Calculated properties

AlGa<sub>2</sub>Sc<sub>3</sub>N<sub>6</sub> (Cm), -0.8% biaxial strain in the (100) plane / PBEsol / calculated E<sub>g</sub>^dir 2.483 eV
Ni<sub>2</sub>Co<sub>2</sub>RuSi<sub>10</sub> (R3m), at 3 GPa / PBEsol / relative volume change -1.579 %
Ge<sub>11</sub>C (P3m1), +1.6% biaxial strain in the (0001) plane / r²SCAN / density of electronic states g(E) within roughly 0.4 eV on either side of the Fermi level 0.074 states/eV per atom / strain energy per atom 5.753 meV atom⁻¹ / average of the two in-plane principal stresses (tension taken as positive) 2.740 GPa
CrSe<sub>2</sub> (P-3m1), +3% biaxial strain in the (0001) plane / rev-vdW-DF2 / mean atomic volume 20.5 Å^3/atom
zircon-type ScPO<sub>4</sub> (I4<sub>1</sub>/amd) / rSCAN (remark: doubtful) / hole eff. mass (directional harmonic avg.) 2.432 m₀
spinel Rh<sub>2</sub>MgO<sub>4</sub> (Fd-3m), +1% biaxial strain in the (111) plane / MACE-MPA-0 (machine-learned potential) / mean atomic volume 11.7 Å^3/atom [measured: unstrained Rh2MgO4 (Fd-3m): volume = 11.08 Å³/atom (diffraction)]
Sc<sub>2</sub>PCl<sub>2</sub>I, two-dimensional crystal, -3% biaxial strain in its plane / PBEsol / EA 3.89 eV
TaInAs<sub>2</sub>Cl<sub>2</sub> (Pm), -0.8% biaxial strain in the (001) plane / optB88-vdW / calculated band gap 0.00 eV